How well do first-principles methods describe C14H4Br10 (P-1)?

Volume
- calculated, r2SCAN+D3(BJ): 17.34 Å³/atom
- calculated, HSE06+D3: 18.66 Å³/atom
- calculated, rVV10: 17.09 Å³/atom
- calculated, r2SCAN+rVV10: 17 Å³/atom
- calculated, PET-OMat-S+D3(BJ) (machine-learned potential): 17.25 Å³/atom
- measured: 17.65 Å³/atom (273 K, diffraction)